Calculated properties

PET-OMAD-S (machine-learned potential) run on Ru2PtNi (P-6m2) finished: bulk modulus B = 285 GPa
r2SCAN run on WC-type NbN finished: mean atomic volume = 10.9 Å³/atom; vs experiment: volume = 10.44 Å³/atom (diffraction)
MACE-MPA-0 (machine-learned potential) run on zinc-blende BeSe (F-43m), +2.4% uniaxial strain along [110], other dimensions held finished: E_strain = 4.786 meV/atom, applied uniaxial stress (σ > 0 for tension) = 3.517 GPa
PBEsol run on beta-Si3N4 (P63/m), started as P63 finished: mean atomic volume = 10.5 Å³/atom; vs experiment: volume = 10.42 Å³/atom (diffraction)
PET-OMAD-S (machine-learned potential) run on SnSi3 (P3m1) (remark: without LO-TO splitting) finished: highest optical phonon frequency at Γ = 443 1/cm
PET-OMAD-S (machine-learned potential) run on Ti3Pt (Pm-3n) finished: G_VRH = 74.33 GPa, Young's modulus (Voigt–Reuss–Hill average) = 191.6 GPa, elastic modulus C11 = 247.3 GPa, elastic modulus C12 = 103.1 GPa, elastic modulus C44 = 75.86 GPa, polycrystalline Poisson's ratio ν (Hill average) = 0.289
LDA run on tetragonal PdK₂Br₄ (P4/mmm), uniaxial ε_[001] = +3%, ε⊥ = 0 finished: E_strain = 2.156 meV/atom, applied uniaxial stress (σ > 0 for tension) = 0.730 GPa
PBE0@PBE run on trigonal ordered Mg₀.₅Zn₀.₅S₀.₅Se₀.₅ (P3m1), (0001) in-plane biaxial strain of -1.5% finished: calculated bandgap = 3.48 eV
PBEsol run on trigonal AlBNP (P3m1), under 4 GPa finished: mean atomic volume = 11.2 Å³/atom
PBEsol run on rock-salt CdTe finished: bulk modulus B = 57 GPa; vs experiment: bulk modulus = 68.7 GPa (6-coordinate, high-pressure phase)
PBEsol run on L12 AuCu3 (Pm-3m) finished: mean density of states in a window of roughly ±0.2 eV centred on EF = 0.281 states/eV per atom, G_VRH = 57.15 GPa, Young's modulus (Voigt–Reuss–Hill average) = 154.6 GPa, elastic modulus C11 = 219.7 GPa, elastic modulus C12 = 152.8 GPa, elastic modulus C44 = 81.83 GPa; vs experiment: C11 = 190.7 GPa (single crystal), C12 = 138.3 GPa (fcc, single crystal, ordered), C44 = 66.3 GPa (fcc, single crystal, ordered); AuCu3 (fcc, Fm-3m): Young's modulus = 114.74 GPa (polycrystal)
PBEsol run on tetragonal Al₂GaN₃ (I4̄m2) finished: G_VRH = 113.6 GPa, Young's modulus (Voigt–Reuss–Hill average) = 286.0 GPa, elastic modulus C11 = 388.8 GPa, elastic modulus C12 = 50.74 GPa, elastic modulus C13 = 155.8 GPa
WC run on ZrTiC2 (P4/mmm), 1 + 1 superlattice finished: formation enthalpy = -0.85 eV/atom
WC run on C54-TiSi₂, uniaxial ε_[010] = +1.5%, ε⊥ = 0 finished: mean density of states in a window of roughly ±0.2 eV centred on EF = 0.367 states/eV per atom
r2SCAN run on rock-salt CaS, under 3 GPa finished: calculated bandgap = 2.73 eV; vs experiment: CaS (Fm-3m) at ambient pressure: band gap = 4.4 eV
HSE06@PBE run on cubic Li₄Cl₃F (Pm3̄m) finished: calculated bandgap = 7.30 eV
r2SCAN run on trigonal MoWGe (P3m1) (remark: doubtful: the cell is unstable against strain in DFT) finished: elastic modulus C11 = -100.5 GPa, elastic modulus C12 = 556.6 GPa, elastic modulus C13 = 196.2 GPa, elastic modulus C33 = 341.2 GPa, elastic modulus C44 = 48.03 GPa
PET-OMAD-S (machine-learned potential) run on tetragonal AgKCl₂ (P4/mmm) finished: mean atomic volume = 24.6 Å³/atom
PBEsol run on antifluorite Na₂O, uniaxially strained by -1% along [001] finished: effective mass of electrons = 0.32 mₑ
PBEsol run on tetragonal Ru₂ScZr (P4/mmm) finished: mean density of states in a window of roughly ±0.4 eV centred on EF = 0.502 states/eV per atom, G_VRH = 81.40 GPa, Young's modulus (Voigt–Reuss–Hill average) = 212.5 GPa, highest phonon frequency at q = 0 for the cell used in the calculation = 267.1 1/cm, energy of mixing ΔE_mix (reference states: ZrRu and ScRu, both in space group Pm3̄m) = -57.86 meV/atom, polycrystalline Poisson's ratio ν (Hill average) = 0.305
r2SCAN run on WMoC2 (Imm2) finished: formation enthalpy = -0.22 eV/atom
LDA run on TiNiSi (F-43m), +1.2% uniaxial strain along [001] (remark: doubtful) finished: applied uniaxial stress (σ > 0 for tension) = 2.826 GPa
mBJ run on cubic TiMg₂O₄ (Fd3̄m), with the lattice vectors of Mg₂SiO₄ finished: calculated bandgap = 5.70 eV
PBEsol run on Ag finished: mean density of states in a window of roughly ±0.2 eV centred on EF = 0.263 states/eV per atom, mean carrier speed at the Fermi energy = 14.16 10⁵ m/s, intraband plasma frequency ωp (isotropic average) = 9.211 eV, direction-averaged ρλ = 8.332 10⁻¹⁶ Ω m²; vs experiment: plasma energy = 9.1 eV (300 K, infrared Drude fit)
PBEsol run on TlBiTe2 (R-3m) (remark: without LO-TO splitting) finished: highest optical phonon frequency at Γ = 108 1/cm
PBEsol run on tetragonal Cu₂AgPt (I4̄m2) finished: mean atomic volume = 13.7 Å³/atom
PBE run on C11b Ni₂Ta (remark: without LO-TO splitting) finished: highest optical phonon frequency at Γ = 249 1/cm
PBE0@PBE run on otavite (CdCO3) (R-3c) finished: calculated minimum direct band gap = 6.306 eV
MACE-MPA-0 (machine-learned potential) run on hexagonal RbO (P6₃/mmc) finished: mean atomic volume = 22.7 Å³/atom
PET-OMAD-S (machine-learned potential) run on rhombohedral TaTiGe₂ (R3̄m) (remark: without LO-TO splitting) finished: highest optical phonon frequency at Γ = 285 1/cm
PET-OMAD-S (machine-learned potential) run on hexagonal Cu₂TaTi (P6̄m2) (remark: without LO-TO splitting) finished: highest optical phonon frequency at Γ = 234 1/cm
PET-OMAD-S (machine-learned potential) run on CdHgZnTe3 (P3m1) (remark: without LO-TO splitting) finished: highest optical phonon frequency at Γ = 179 1/cm